First-principles data

BeNH (P-3m1) | r2SCAN+rVV10 | volume per atom 6.9 Å3/atom
Ga₇AsN₈ (Cmc2₁) | r2SCAN+rVV10 | volume per atom 11.9 Å3/atom
PdCrF6 (P-1) | r2SCAN+U | volume per atom 12.0 Å3/atom
AlSc₂Si₂ (Immm) | r²SCAN | volume per atom 17.5 Å3/atom
Co₄YLu (Immm) | r²SCAN | volume per atom 17.1 Å3/atom
CuKO (Cmcm) | r2SCAN+U | volume per atom 21.2 Å3/atom [lab value: CuKO (I-4m2): volume = 19.82 Å³/atom (diffraction)]
Tl2BaSnTe4 (Pnma) | r2SCAN+rVV10 | volume per atom 37.9 Å3/atom
InPtZrLi (F4̄3m) | r²SCAN | volume per atom 17.2 Å3/atom
Dy6MgSc2HfS14 (P2/m) | r2SCAN+rVV10 | volume per atom 20.9 Å3/atom
ZrTi3N3 (Cm) | GGA-PBEsol | volume per atom 11.4 Å3/atom
Ni₃P (I4̄3d), spin-unpolarized | r²SCAN | volume per atom 11.3 Å3/atom [lab value: Ni3P (I-4): volume = 10.98 Å³/atom (diffraction)]
BiAl₅Ga₄Sb₆As₂ (P1) | r2SCANh | volume per atom 27.7 Å3/atom
Ni₂CaF₆ (P3̄1m) | r2SCAN+U | volume per atom 12.7 Å3/atom
BiTlO₂ (P4mm) | rev-vdW-DF2 | volume per atom 20.1 Å3/atom
BaGeSi (P2₁/m) | r²SCAN | volume per atom 30.1 Å3/atom
alpha-Zn3P2 (P42/nmc) | r²SCAN | volume per atom 18.3 Å3/atom [lab value: volume = 18.59 Å³/atom (diffraction)]
W₂VNaS₆ (P6₃/mcm) | r2SCAN+rVV10 | volume per atom 19.4 Å3/atom
Y₄Sb₃Te₅ (P4̄2m) | r2SCAN+rVV10 | volume per atom 28.2 Å3/atom
Al₄Ga₃TlI₁₆ (P1) | r²SCAN | volume per atom 44.7 Å3/atom
Tl₂GaTiAs₃O₁₂ (P2₁3) | r²SCAN | volume per atom 13.9 Å3/atom
VTi₂N₃ (P3̄m1) | r²SCAN | volume per atom 9.3 Å3/atom
Hg₃Sr₃Sb₄ (I4̄3d) | r²SCAN | volume per atom 29.9 Å3/atom
La2AuGe3 (Imm2) | r²SCAN | volume per atom 23.9 Å3/atom
Sn₂MgS₄ (Fd3̄m) | r²SCAN | volume per atom 23.7 Å3/atom